Hf2WSi6 (C222) by hybrid DFT (HSE06) → calculated VBM–CBM gap 0.00 eV
SrZn5 (P6/mmm) by PET-OMAD-S (machine-learned potential) → V/N 18.8 Å^3/atom [measured: SrZn5 (Pnma): volume 19.59 Å³/atom (diffraction)]